Calculated properties

At the DFT (LDA) level, wurtzite CuCl [P6₃mc, No. 186] (biaxially strained by -1.5% in the (0001) plane) shows a V/N of 18 Å3/atom. Experimentally, unstrained CuCl (P63mc) has a volume of 21.25 Å³/atom (diffraction).
At the PET-MAD-S 1.6 (machine-learned potential) level, Ga₄InAsSb₄ [R3m, No. 160] shows a V/N of 29 Å3/atom.
At the MACE-MPA-0 (machine-learned potential) level, Nb₂Ti₄HfN₇ [R3m, No. 160] shows a bulk modulus B of 270 GPa.
At the DFT-PBEsol level, face-centered cubic Ti shows a stiffness matrix element C44 of 57.09 GPa.
At the DFT-PBEsol level, Sr2AlTaSe6 [C2/m] shows a V/N of 24 Å3/atom.
At the PET-OMAD-S (machine-learned potential) level, NbC [F-43m] shows a formation energy per atom of 0.0 eV atom⁻¹. Experiment gives NbC (NaCl type, Fm-3m) a formation enthalpy of -33.6 kcal/mol (298 K).
According to DFT-PBE, BiNiO3 [R3c] has a G_VRH of 55.29 GPa, a polycrystalline Young's modulus (Hill) of 144.3 GPa, a stiffness matrix element C11 of 224.4 GPa, a stiffness matrix element C12 of 124.0 GPa, a stiffness matrix element C13 of 75.59 GPa and a stiffness matrix element C33 of 151.7 GPa.
At the MACE-MPA-0 (machine-learned potential) level, GaTlTe₂ [I4/mcm, No. 140] (-4.5% strain applied along the [001] axis) shows an E(ε) − E(0) of 12.59 meV/atom and a stress along the uniaxial loading direction (positive for tension) of -2.640 GPa.
At the DFT-PBEsol level, NbTiHf₂O₈ [P2, No. 3] shows a crystal density of 6.657 g/cm³, an average nearest-neighbor distance ⟨d_NN⟩ of 1.993 Å, a unit-cell parameter a of 5.556 Å, a b-axis length of 5.557 Å, a lattice parameter c of 5.758 Å and a β (conventional cell) of 118.6 deg.
At the DFT-PBE level, Ni₅Pd₃CoFe₃ [Pmm2, No. 25] shows a V/N of 12 Å3/atom.
According to DFT (LDA), AlLaO₃ [Imma, No. 74] (P = 9 GPa) has a computed minimum direct band gap of 3.703 eV. In experiments on AlLaO3 (R-3c) at ambient pressure, the band gap is 5.6 eV (single crystal, optical measurement).
At the DFT-PBE level, HfSiGe₂ [R3m, No. 160] shows a V/N of 25 Å3/atom.